| Crystal | Space group | Case | Method | Result | experimental value |
|---|---|---|---|---|---|
| CaGe$_{3}$S$_{2}$Se$_{2}$ | P4/mmm | - | GGA-PBEsol | lowest optical phonon at the zone centre (negative if imaginary) -138.8 cm⁻¹ | - |
| SnHfO$_{4}$ (tin hafnium oxide) | Cmmm | at the lattice parameters of SnGeO$_{4}$ | GGA-PBE | lowest optical phonon at the zone centre (negative if imaginary) -138.2 cm⁻¹ | - |
| GeO$_{4}$Zr | Cmmm | - | SevenNet-0 (machine-learned potential) | lowest optical phonon at the zone centre (negative if imaginary) 134.7 cm⁻¹ | - |
| ordered GaTe$_{0.5}$Se$_{0.5}$ | R3m | - | DFT-LDA | lowest optical phonon at the zone centre (negative if imaginary) 50.28 cm⁻¹ | - |
| CHf$_{2}$N$_{3}$Ti$_{6}$ | C2/m | - | PET-MAD-S 1.6 (machine-learned potential) | lowest optical phonon at the zone centre (negative if imaginary) 55.24 cm⁻¹ | - |
| ordered Hg$_{0.5}$Zn$_{0.5}$S | R3m | - | GGA-PBEsol | lowest optical phonon at the zone centre (negative if imaginary) 37.76 cm⁻¹ | - |
| ClHg$_{2}$P | P3m1 | at the lattice parameters of Cd$_{2}$PCl | PBE+D4 | lowest optical phonon at the zone centre (negative if imaginary) 13.06 cm⁻¹ | - |
| A-lanthanum oxide | - | at a pressure of 9 GPa | GGA-PBEsol | lowest optical phonon at the zone centre (negative if imaginary) 116.2 cm⁻¹; mean electronic relative permittivity 5.006 | La2O3 (P-3m1) at ambient pressure: electronic permittivity = 4 (refractive index squared) |
| NbFe$_{2}$Al intermetallic | Fm$\bar{3}$m | at the lattice parameters of VFe$_{2}$Al | SevenNet-0 (machine-learned potential) | lowest optical phonon at the zone centre (negative if imaginary) 198.9 cm⁻¹ | - |
| hcp zinc | P6$_{3}$/mmc | +2% strain along the [0001] axis, no transverse cell relaxation | r²SCAN | lowest optical phonon at the zone centre (negative if imaginary) 73.57 cm⁻¹ | - |
| hexagonal diamond Si | P63/mmc | - | GGA-PBEsol | lowest optical phonon at the zone centre (negative if imaginary) 94.01 cm⁻¹ | - |
| GeIr$_{3}$Nb$_{3}$Si$_{2}$Sn | Pm | - | PET-OMat-S (machine-learned potential) | lowest optical phonon at the zone centre (negative if imaginary) 62.73 cm⁻¹ | - |
| B11 AgTi | P4/nmm | uniaxially strained by +1.5% along [100] | PET-MAD-S 1.6 (machine-learned potential) | lowest optical phonon at the zone centre (negative if imaginary) 102.6 cm⁻¹ | - |
| YSc$_{2}$AlN$_{4}$ (yttrium scandium aluminum nitride) | I4/mmm | - | GGA-PBEsol | lowest optical phonon at the zone centre (negative if imaginary) -223.7 cm⁻¹ | - |
| CaH12O6Br2 | P321 | +0.5% uniaxial strain along [0001] | GGA-PBEsol | lowest optical phonon at the zone centre (negative if imaginary) 63.20 cm⁻¹; mean electronic relative permittivity 2.741; long-wavelength refractive index (mean over directions) 1.655; birefringence (extraordinary less ordinary index) -0.052 | - |
| ordered In$_{0.5}$Al$_{0.5}$As$_{0.75}$Sb$_{0.25}$ | R3m | - | SevenNet-0 (machine-learned potential) | lowest optical phonon at the zone centre (negative if imaginary) 35.19 cm⁻¹ | - |
| Mg$_{2}$PbSeTe$_{2}$ | Cm | at the lattice parameters of PbCd$_{2}$SeTe$_{2}$ | GGA-PBEsol | lowest optical phonon at the zone centre (negative if imaginary) 17.37 cm⁻¹; mean electronic relative permittivity 7.230; long-wavelength refractive index (mean over directions) 2.689 | - |
| ordered Li$_{3}$OCl$_{0.5}$Br$_{0.5}$ | P4/mmm | uniaxially strained by +2.4% along [001] | GGA-PBE | lowest optical phonon at the zone centre (negative if imaginary) 105.1 cm⁻¹; mean electronic relative permittivity 3.372; long-wavelength refractive index (mean over directions) 1.836; birefringence (extraordinary less ordinary index) 0.003 | - |
| NiAg | R-3m | - | vdW-DF2 | lowest optical phonon at the zone centre (negative if imaginary) 91.73 cm⁻¹ | - |
| B3 beryllium selenide | - | -3.6% strain along the [111] axis, no transverse cell relaxation | GGA-PBEsol | lowest optical phonon at the zone centre (negative if imaginary) 529.9 cm⁻¹; mean electronic relative permittivity 6.187; long-wavelength refractive index (mean over directions) 2.487; birefringence (extraordinary less ordinary index) -0.022 | unstrained BeSe (F-43m): electronic permittivity = 6.1 |
| BInSb$_{2}$ | P3m1 | - | GGA-PBEsol | lowest optical phonon at the zone centre (negative if imaginary) 25.66 cm⁻¹ | - |
| magnesium sulfide | P6$_{3}$mc | - | GGA-PBE | lowest optical phonon at the zone centre (negative if imaginary) 45.97 cm⁻¹; mean electronic relative permittivity 4.039; long-wavelength refractive index (mean over directions) 2.010; birefringence (extraordinary less ordinary index) 0.008 | MgS (Fm-3m): refractive index = 2.268 (at 589 nm, 298 K); MgS (rock salt, Fm-3m): electronic permittivity = 5.1 |
| wurtzite zinc sulfide | - | -1.2% (11$\bar{2}$0) biaxial strain | GGA-PBE | lowest optical phonon at the zone centre (negative if imaginary) 65.04 cm⁻¹; mean electronic relative permittivity 5.840; long-wavelength refractive index (mean over directions) 2.417 | unstrained ZnS (phase not stated): electronic permittivity = 5.07 (square of refractive index, labelled sodium D line), refractive index = 2.37 (single value) |
| NbCo$_{2}$Ni intermetallic | P4/mmm | - | PET-OMat-S (machine-learned potential) | lowest optical phonon at the zone centre (negative if imaginary) 113.5 cm⁻¹ | - |